Simulation summary

Compound & Space group & System & Functional & Remark & Result & measured \\
\hline
Ge2SiN4 & R3m & - & r2SCAN meta-GGA & - & m$_{e}$* 0.37 m_0 & - \\
TiSiC$_{2}$ & Pmm2, orthorhombic & - & PET-MAD-S 1.6 (machine-learned potential) & doubtful: it includes the strain energy of another functional's geometry & E$_{f}$ 0.30 eV atom⁻¹ & - \\
Si$_{3}$As$_{4}$ & I$\bar{4}$3d, cubic & - & DFT (PBE) & - & E$_{f}$ 0.15 eV atom⁻¹ & - \\
rock-salt CsCl & Fm$\bar{3}$m, cubic & -1% (001) biaxial strain & PET-OMAD-S (machine-learned potential) & - & volume 40.2 Å^3/atom & unstrained CsCl (Fm-3m): volume = 43.24 Å³/atom (diffraction) \\
InAlN$_{2}$ & P3m1, trigonal & - & PBE0 & - & calculated band gap 2.32 eV & Al0.5In0.5N (alloy, wurtzite, P63mc): optical gap = 2.56 eV (film, sputtered on sapphire, degenerate n-type 10^20-10^21 cm-3, Burstein-Moss shifted) \\
InGa3Al2P2As4 & P1 & -2% uniaxial strain along [100] & HSE06@PBE & - & calculated minimum direct energy gap 1.786 eV & - \\
Nb$_{4}$Ta$_{2}$C$_{3}$ & C2/m, monoclinic & - & r2SCAN meta-GGA & - & ρ$_{calc}$ 10.13 g cm⁻³; average nearest-neighbor distance 2.191 Å; lattice parameter along the a axis 16.25 Å; b lattice parameter 3.127 Å; unit-cell edge length c 4.966 Å; lattice angle β of the conventional cell 90.02 ° & - \\
hcp Li & - & +1.2% (11$\bar{2}$0) biaxial strain & SevenNet-l3i5 (machine-learned potential) & without LO-TO splitting & top zone-centre optical mode 258 1/cm & - \\
Ni & - & - & DFT-LDA & - & average DOS within approximately ±0.2 eV of the Fermi level 1.674 states/eV per atom; Fermi-surface average of v$_{F}$ 2.837 10⁵ m/s; spin polarisation of the electronic states near the Fermi level -79.03 %; largest single-site spin moment (m$_{max}$) 0.642 μ_B & ordered moment = 0.6 μB (fcc, for Ni, 0 K, neutron diffraction) \\
ScPdZnAl & F$\bar{4}$3m, cubic & - & MACE-MPA-0 (machine-learned potential) & - & volume 16.3 Å^3/atom & - \\
MAX-phase Mo$_{2}$GaC & - & +2.4% (0001) biaxial strain & r2SCAN+rVV10 & - & average DOS within approximately ±0.2 eV of the Fermi level 0.530 states/eV per atom & - \\
W$_{3}$Re$_{7}$ & P3m1, trigonal & - & MACE-MPA-0 (machine-learned potential) & without LO-TO splitting & top zone-centre optical mode 157 1/cm & - \\
Ge$_{2}$SSe & R$\bar{3}$m, rhombohedral & - & DFT (PBEsol) & - & volume 20.2 Å^3/atom & - \\
chalcopyrite LiInTe$_{2}$ & I$\bar{4}$2d, tetragonal & +3% (001) biaxial strain & DFT (PBEsol) & without LO-TO splitting & top zone-centre optical mode 310 1/cm & - \\
Cu2InGaO4 & P-3m1 & +2.4% biaxial strain in the (10-10) plane & DFT (PBEsol) & doubtful: it includes the strain energy of another functional's geometry & strain energy per atom 21.88 meV/atom & - \\
LuAl$_{3}$O$_{6}$ & R3, rhombohedral & - & r2SCAN meta-GGA & - & volume 9.5 Å^3/atom & - \\
Cu3V2Sb4 & P63/mmc & -2.25% uniaxial strain along [1-100] & r2SCAN meta-GGA & - & average DOS within approximately ±0.4 eV of the Fermi level 0.428 states/eV per atom; strain energy per atom 5.088 meV/atom; uniaxial normal stress (compression negative) -3.830 GPa & - \\
Sb$_{2}$O$_{2}$BrI & P4mm, tetragonal & - & MACE-MPA-0+D3(BJ) (machine-learned potential) & - & E$_{f}$ -1.24 eV atom⁻¹ & - \\
Nb$_{3}$Rh & Pm$\bar{3}$n, cubic & +1.5% uniaxial deformation along [110] & DFT (PBE) & - & average DOS within approximately ±0.2 eV of the Fermi level 0.770 states/eV per atom; strain energy per atom 2.144 meV/atom; uniaxial normal stress (compression negative) 2.936 GPa & - \\
InGa2P3 & Cm & +1.5% uniaxial strain along [100] & PET-MAD-S 1.6 (machine-learned potential) & - & strain energy per atom 1.640 meV/atom; uniaxial normal stress (compression negative) 1.636 GPa & - \\
CaPdF6 & R-3 & - & RPBE & - & E$_{f}$ -2.45 eV atom⁻¹ & - \\
Ru$_{4}$CoPtNi$_{2}$ & P4/mmm, tetragonal & - & MACE-MPA-0 (machine-learned potential) & - & lowest zone-center optical phonon frequency (negative if imaginary) 103.8 1/cm & - \\
Zn$_{3}$InAlO$_{6}$ & R3m, rhombohedral & 10 GPa & DFT (PBEsol) & - & lattice parameter along the a axis 3.220 Å; unit-cell edge length c 41.10 Å; ρ$_{calc}$ 5.856 g cm⁻³; average nearest-neighbor distance 1.936 Å; d$_{min}$(O–first shell) 1.883 Å; maximum distance from O to its first-shell neighbors 2.110 Å & - \\
PdTaNbSe$_{6}$ & Cm, monoclinic & +1.5% (001) biaxial strain & r2SCAN+rVV10 & - & average DOS within approximately ±0.2 eV of the Fermi level 0.156 states/eV per atom; strain energy per atom 3.203 meV/atom; average in-plane normal stress (+ tensile, − compressive) 1.428 GPa & - \\